Calculated properties

rutile SnO2 [P42/mnm], +1.6% uniaxial strain along [110] by r²SCAN => V/N 12 Å³ per atom [measured: unstrained SnO2 (P42/mnm): volume 11.92 Å³/atom (diffraction)]
GaS [R-3m], +0.75% shear strain between [11-20] and [0001] by BEEF-vdW => E_strained − E_unstrained 0.012 meV atom⁻¹, shearing stress (τ) 0.073 GPa